Computed values

CdPb₅O₆, free-standing 2D crystal, +0.5% uniaxial strain in its plane, at right angles to a shortest lattice vector
functional: HSE06@PBE
remark: doubtful
electron affinity (EA): 2.1 eV

CuInSe₂ (P3m1)
functional: PBEsol
remark: without LO-TO splitting
highest-frequency Γ mode without LO–TO splitting: 224 cm⁻¹
measured: CuInSe2 (I-42d): highest zone-centre phonon 212 cm⁻¹ (unpolarised far-infrared reflectivity)